As measured, bulk CdCl2 (R-3m) has a band gap of 6.4 eV (single crystal, near-normal-incidence reflectance).
Q: What does HSE06 give for the (001) facet of CdCl₂ (Pnnm, No. 58) (3.9-Å-thick slab)?
A: The computed lowest direct bandgap is 4.677 eV.